Simulation summary

Within PBEsol, Fe14AlGa (Cmmm) is found to have a longitudinal speed of sound in a polycrystal of 6.096 km/s, a transverse speed of sound in a polycrystal of 3.304 km/s and an elastic Debye temperature of 491.2 K.
Ga5P2As2Sb (C2) was studied in r2SCAN, where its longitudinal speed of sound in a polycrystal equals 5.255 km/s, its transverse speed of sound in a polycrystal equals 3.111 km/s and its elastic Debye temperature equals 362.0 K.
cubic Ga1 Mo6 Ni1 (Pm-3) was studied in SevenNet-0 (machine-learned potential), where its longitudinal speed of sound in a polycrystal equals 6.258 km/s, its transverse speed of sound in a polycrystal equals 3.117 km/s and its elastic Debye temperature equals 420.3 K.
Within PBEsol, monoclinic Ca1 Mg2 S3 (C2/c) is found to have a longitudinal speed of sound in a polycrystal of 7.035 km/s, a transverse speed of sound in a polycrystal of 4.168 km/s and an elastic Debye temperature of 514.2 K.
Within vdW-DF2, cubic S1 Sn1 Sr3 (Pm-3m) is found to have a longitudinal speed of sound in a polycrystal of 3.907 km/s, a transverse speed of sound in a polycrystal of 2.305 km/s and an elastic Debye temperature of 226.0 K.
cubic Ag1 Ca1 Pt4 (F-43m) was studied in PET-OMat-S (machine-learned potential), where its longitudinal speed of sound in a polycrystal equals 3.776 km/s, its transverse speed of sound in a polycrystal equals 1.770 km/s and its elastic Debye temperature equals 225.2 K.
Li2CaGe (Fm-3m) was studied in r2SCAN, where its longitudinal speed of sound in a polycrystal equals 5.269 km/s, its transverse speed of sound in a polycrystal equals 3.212 km/s and its elastic Debye temperature equals 404.0 K.
MgAu2Al (Fm-3m) was studied in PET-OMAD-S (machine-learned potential), where its longitudinal speed of sound in a polycrystal equals 3.501 km/s, its transverse speed of sound in a polycrystal equals 1.484 km/s and its elastic Debye temperature equals 196.3 K.
Within PET-MAD-S 1.6 (machine-learned potential), cubic Ba1 Mo1 Se3 (Pm-3m) is found to have a longitudinal speed of sound in a polycrystal of 4.031 km/s, a transverse speed of sound in a polycrystal of 2.074 km/s and an elastic Debye temperature of 235.4 K.
orthorhombic In2 La2 Mg1 Zn1 (Cmcm) was studied in PBEsol (remark: doubtful: it relaxed to a cell whose proportions differ from the given one's by over 8%), where its longitudinal speed of sound in a polycrystal equals 3.577 km/s, its transverse speed of sound in a polycrystal equals 1.901 km/s and its elastic Debye temperature equals 211.9 K.
Within MACE-MPA-0 (machine-learned potential), L12 TiPd3 (Pm-3m) is found to have a longitudinal speed of sound in a polycrystal of 5.654 km/s, a transverse speed of sound in a polycrystal of 3.092 km/s and an elastic Debye temperature of 415.1 K.
Within MACE-MPA-0 (machine-learned potential), cubic Ba1 Nd1 Pt4 (F-43m) is found to have a longitudinal speed of sound in a polycrystal of 3.510 km/s, a transverse speed of sound in a polycrystal of 1.655 km/s and an elastic Debye temperature of 201.6 K.
Within SevenNet-l3i5 (machine-learned potential), cubic Al1 Cu1 F4 (P-43m) (remark: doubtful: the cell is unstable against strain in DFT) is found to have a longitudinal speed of sound in a polycrystal of 4.567 km/s, a transverse speed of sound in a polycrystal of 1.629 km/s and an elastic Debye temperature of 227.0 K.
cubic Nb1 O2 (Fm-3m) was studied in r2SCAN, where its longitudinal speed of sound in a polycrystal equals 7.521 km/s, its transverse speed of sound in a polycrystal equals 3.259 km/s and its elastic Debye temperature equals 504.8 K. Experiment gives Nb1 O2 (I41/a) a Debye temperature of 597 K (from elastic constants, from low-temperature ultrasonic elastic constants). Experiment gives Nb1 O2 (tetragonal, I41/a) a longitudinal speed of sound of 7.832 km/s (296 K, Hill average from single-crystal constants, ultrasonic pulse) and a transverse speed of sound of 4.041 km/s (296 K, Hill average from single-crystal constants, ultrasonic pulse).
cubic N1 Sn1 Y3 (Pm-3m) was studied in SevenNet-l3i5 (machine-learned potential), where its longitudinal speed of sound in a polycrystal equals 4.813 km/s, its transverse speed of sound in a polycrystal equals 2.619 km/s and its elastic Debye temperature equals 310.4 K.
Within PBEsol, orthorhombic Cu2 Hf1 Mn1 S4 (Fmm2) is found to have a longitudinal speed of sound in a polycrystal of 4.367 km/s, a transverse speed of sound in a polycrystal of 1.701 km/s and an elastic Debye temperature of 214.0 K.
Within PET-OMat-S (machine-learned potential), cubic Pt3 Ta1 (Pm-3m) is found to have a longitudinal speed of sound in a polycrystal of 4.260 km/s, a transverse speed of sound in a polycrystal of 1.740 km/s and an elastic Debye temperature of 233.1 K.
Within HISS, cubic Ba1 Se3 Ti1 (Pm-3m) is found to have a longitudinal speed of sound in a polycrystal of 4.642 km/s, a transverse speed of sound in a polycrystal of 2.532 km/s and an elastic Debye temperature of 286.5 K.
Within PBEsol, orthorhombic Co3 Mo3 Ni2 (Pmm2) (in the unit cell of Mo3Co3Pt2) is found to have a longitudinal speed of sound in a polycrystal of 5.050 km/s, a transverse speed of sound in a polycrystal of 2.535 km/s and an elastic Debye temperature of 354.1 K.
Within r2SCAN, rhombohedral Al1 Co2 Fe2 (R-3m) is found to have a longitudinal speed of sound in a polycrystal of 6.577 km/s, a transverse speed of sound in a polycrystal of 3.826 km/s and an elastic Debye temperature of 557.9 K.
cubic Ir1 Mo1 Sc1 Ta1 (F-43m) (in the unit cell of TiTaMoIr) was studied in PET-OMat-S (machine-learned potential), where its longitudinal speed of sound in a polycrystal equals 5.249 km/s, its transverse speed of sound in a polycrystal equals 2.695 km/s and its elastic Debye temperature equals 357.4 K.
cubic O7 Sc2 Ti2 (Fd-3m) was studied in rigid-ion Morse (force field), where its longitudinal speed of sound in a polycrystal equals 8.460 km/s, its transverse speed of sound in a polycrystal equals 4.431 km/s and its elastic Debye temperature equals 661.7 K.
Within PET-MAD-S 1.6 (machine-learned potential), cubic Cu2 Sc1 Zn1 (Fm-3m) is found to have a longitudinal speed of sound in a polycrystal of 4.503 km/s, a transverse speed of sound in a polycrystal of 2.151 km/s and an elastic Debye temperature of 296.6 K.
cubic Bi1 Cu3 S4 (P-43m) was studied in MACE-MPA-0 (machine-learned potential), where its longitudinal speed of sound in a polycrystal equals 3.735 km/s, its transverse speed of sound in a polycrystal equals 1.497 km/s and its elastic Debye temperature equals 184.5 K.